Experimentally, InTe (tetragonal, I4/mcm) has an electron mass of 0.09 m_e and a hole mass of 0.26 m_e. DFT (r2SCAN) gives InTe (indium monotelluride) (R3m) a smallest principal value of the conduction-band effective mass tensor of 0.137 mₑ, a m*_e along the heaviest axis of 0.145 mₑ, an electron DOS mass of 0.137 mₑ, a splitting between the lowest and next conduction bands at the conduction band minimum of 1.18 eV, a smallest principal effective mass of holes of 0.123 mₑ and a hole effective mass in the heaviest direction of 1.178 mₑ.
HSE06+D3 predicts that ZrSeS (P3m1) has a calculated direct band gap of 1.92 eV, a ρ of 4.95 g cm⁻³ and a decomposition energy (negative if stable) of 1 meV atom⁻¹.
DFT (r2SCAN) predicts that Yb₂Pd₃Ge₅ (Ibam) has a mean atomic volume of 19 Å3/atom.
DFT (r2SCAN) gives CrP₃ (Pnma) (spin polarization neglected) a formation energy from the elements of -0.2 eV per atom.
PBEsol, at 300 K with vibrations predicts that Cu₂Si₃P₅ (Imm2) has a PBEsol volume at 300 K including vibrational effects of 17.66 Å3/atom.
r2SCAN, of the electrons alone, at long wavelengths gives ScP₃O₈F₂ (P1) a refractive index of 1.544 and an optical birefringence of 0.075.
PBEsol with the coupling to phonons gives ThSbTe (P4/nmm) a linear specific heat coefficient of 3.96 mJ/(mol K²).
In the lab, K2Te3 (Pnma) shows a volume of 37.70 Å³/atom (diffraction). DFT (r2SCAN) predicts that K₂Te₃ (potassium tritelluride) (C2/c) has a mean atomic volume of 38 Å3/atom.
hybrid DFT (HSE06) predicts that K2NiAs2 (Cmcm) has a calculated direct band gap of 1.41 eV.
hybrid DFT (HSE06) predicts that TlCuSe (Pnma) has a mean atomic volume of 24 Å3/atom.
DFT (r2SCAN) gives LiPd₂In (I4/mmm) a ρ of 8.96 g cm⁻³, a decomposition energy (negative if stable) of -60 meV atom⁻¹, an atomisation energy per atom of 3.68 eV per atom and a density of states at the Fermi level of 0.23 per eV per atom.
Boltzmann equation in r2SCAN predicts that Na₃Ti₂O₂(PO₄)₂F (Fmm2) has a lattice thermal conductivity (κ_xx + κ_yy + κ_zz)/3 at 300 K in r2SCAN of 2.1 W/(m·K).